Simulation summary

crystal  symmetry  system  method  remark  result  measured
XeBr4  I4/m  under an applied pressure of 4 GPa  rVV10  -  atomic volume 29 Å3/atom  -
GeSbTe3  P2_1/m  applied [010]–[100] shear of +0.75%  r2SCAN+rVV10  -  avg. NN distance r_NN 2.876 Å; minimum distance from Ge to its nearest neighbors 2.762 Å; longest Ge–X distance (X = first-shell neighbor) 3.139 Å  -
K2BrI  P4/mmm  -  PBEsol+D3  -  elastic-constant Debye temperature T_D 160.1 K  -
C9H4ClN3S2  P2_1/c  -  DFT (LDA)  -  orientationally averaged effective hole mass (harmonic average) 3.579 m0  -
SrLa4Mg  P4/mmm  -  MACE-MPA-0 (machine-learned potential)  without LO-TO splitting  highest optical phonon frequency at Γ 194 1/cm  -
Br  I4/mmm  -  PBEsol+D3(BJ)  -  density of states N(E) averaged over approximately E_F ± 0.2 eV 0.403 states/eV per atom; mean Fermi speed 13.32 10⁵ m/s; relative energy E_rel (reference: Cmce structure) 120.6 meV/atom  -
LiHfIrGe  F-43m  -  DFT-PBEsol  -  K_0 169 GPa  -
Hf2WCr2Mo  C2/m  -  DFT (r2SCAN)  -  density of states N(E) averaged over approximately E_F ± 0.2 eV 0.509 states/eV per atom  -
Pt3TeS3Se2  P3m1  -  RPA@r2SCAN  -  heat of formation -0.4 eV atom⁻¹  -
UAl3  Pm-3m  +2.25% uniaxial strain along [001], other dimensions held  DFT (r2SCAN)  not the ground state; doubtful; without LO-TO splitting  highest optical phonon frequency at Γ 263 1/cm  -
Pb4Bi4Se5Te5  Pm  -  HSE06@PBE  -  theoretical VBM–CBM gap 1.0 eV  -
D03 Mn3Si  -  (001) plane strained biaxially by +1%  DFT (LDA)  -  M_orb for the most magnetic atomic species 0.007 μB; ΔE vs. the undeformed cell -1.104 meV/atom; direction-averaged in-plane stress σ_ip (positive for tension) 1.733 GPa  -
HgZn3Se2Te2  R3m  -  Stillinger-Weber (force field)  -  isotropic shear modulus μ (Hill approximation) 25.20 GPa; Young's modulus (Voigt–Reuss–Hill average) 67.12 GPa; elastic stiffness constant C11 103.4 GPa; elastic stiffness constant C12 51.15 GPa; elastic stiffness constant C13 46.19 GPa; elastic stiffness constant C33 105.2 GPa  -
Pb3HgTe4  P4/mmm  under an applied pressure of 4 GPa  vdW-DF-cx  -  atomic volume 30 Å3/atom  -
Hf4Ti2SiGe3  Amm2  +2.4% [100] uniaxial strain, lateral dimensions fixed  hybrid DFT (HSE06)  -  theoretical VBM–CBM gap 0.0 eV  -
In2Al4As5Sb  P3m1  under an applied pressure of 4 GPa  DFT (r2SCAN)  -  atomic volume 24 Å3/atom  -
Ga3AlP2As2  Fmm2  (100) plane strained biaxially by +1.5%  DFT (r2SCAN)  -  theoretical minimum direct band gap 1.617 eV  -
SrCuSeF  P4/nmm  -  hybrid DFT (HSE06)  -  atomic volume 18 Å3/atom  volume = 18.25 Å³/atom (diffraction)
CeRu2CP  Cmcm  -  PET-OMat-S (machine-learned potential)  -  atomic volume 15 Å3/atom  -
In4Sb3Se  Cmmm  -  MACE-MPA-0 (machine-learned potential)  -  isotropic shear modulus μ (Hill approximation) 19.64 GPa; Young's modulus (Voigt–Reuss–Hill average) 51.40 GPa; Poisson's ratio ν_H in the Hill approximation 0.309; longitudinal wave velocity of the polycrystalline aggregate 3.238 km/s; polycrystalline shear wave velocity 1.703 km/s; elastic-constant Debye temperature T_D 187.4 K  -
Pb2CdSnTe4  R-3m  -  DFT-PBEsol  -  elastic stiffness constant C44 25.10 GPa; Poisson's ratio ν_H in the Hill approximation 0.316; longitudinal wave velocity of the polycrystalline aggregate 3.125 km/s; polycrystalline shear wave velocity 1.622 km/s; elastic-constant Debye temperature T_D 171.8 K  -
Na2ReF6  P-3m1  -  DFT-PBEsol  -  heat of formation -2.3 eV atom⁻¹  -
PbHg3S4  P-43m  -  BLYP  without LO-TO splitting  highest optical phonon frequency at Γ 224 1/cm  -
RuRhNiCo  Cmm2  -  PET-OMat-S (machine-learned potential)  -  heat of formation 0.3 eV atom⁻¹  -